When tetragonal NbNO (space group I4₁md, #109) is calculated with GGA-PBEsol (remark: doubtful: it includes the strain energy of another functional's geometry), the energy of formation is -1.81 eV/atom.
When a neutral Ga-site vacancy in rhombohedral ordered Ga₀.₅Al₁.₅O₃ (space group R3, #146) (40-atom cell) is calculated with LAK, the net spin moment of the cell is 3 μB and the largest spin moment on one atom is 0.579 μB.
We ran MACE-MPA-0 (machine-learned potential) on tetragonal AlAg (space group P4/mmm, #123) and found that its volume is 16.8 Å³/atom. When AlAg (R-3m) is measured, the volume is 17.18 Å³/atom (diffraction).
When SnGeS2Se2 (space group Pm) is calculated with rev-vdW-DF2 (remark: doubtful: it includes the strain energy of another functional's geometry), the energy of formation is -0.26 eV/atom.
When PdNiSi (space group P-62m) is calculated with GGA-PBE, the volume is 12.8 Å³/atom.
We ran GGA-PBE on the (100) surface of orthorhombic ordered In₀.₈Ga₀.₂P (space group Imm2, #44) (4.1 Å film) (remark: doubtful: it includes the strain energy of another functional's geometry) and found that its surface energy is 0.51 J/m2.
We ran AM05 on monoclinic TaSbO₅ (space group Pm, #6) and found that its volume is 14.1 Å³/atom.
We ran GGA-PBE on a neutral Ge vacancy in GeSi3 (space group R3m) (under +1.5% of biaxial strain in the (0001) plane ({111} on the underlying cubic axes), 28-atom cell) and found that its mean outward shift of the defect site's first shell of neighbours is -0.198 Å and its largest shift of a host atom is 0.238 Å.
We ran HSE06@PBE on the (010) surface of monoclinic ordered Ge₀.₅Si₀.₅O₂ (space group P2₁/c, #14) (8.7 Å film) and found that its calculated band gap is 4.61 eV.
When Mn substituting for Zn in CuZnO2 (space group P-4m2) (1 in 8) is calculated with GGA-PBE (remark: doubtful), the lattice constant c is 4.805 Å and the change in volume per atom is 1.940 %.
We ran GGA-PBEsol on substitutional Mn in Si-II (1 in 32) and found that its lattice constant a is 4.769 Å, its lattice constant c is 2.629 Å, its mean distance from the doped site to its 6 nearest neighbours is 2.454 Å and its change in volume per atom is -0.602 %.
When the (001) surface of lautite (CuAsS) (space group Pnma, #62) (8.1 Å film) is calculated with rSCAN, the work function is 5.07 eV.
When the (11-20) surface of Mg2CdZnO4 (space group P3m1) (8.3 Å film) is calculated with GGA-PBE, the electron affinity is 3.97 eV.
When a sheet of 1T-HfSe2 (space group P-3m1) (1 layer) is calculated with LDA, the energy of formation is -1.28 eV/atom.
When neutral P on the Cl site in orthorhombic FePCl (space group Pmn2₁, #31) (24-atom cell, from the pure elements) is calculated with GGA-PBEsol (remark: doubtful: it includes the strain energy of another functional's geometry), the defect formation energy is 0.91 eV.
We ran HSE06@PBE on the (001) surface of theta-Al₂O₃ (21.9 Å film) and found that its electron affinity is 3.22 eV. As measured, Al2O3 (phase not stated) has an electron affinity of 1.35 eV.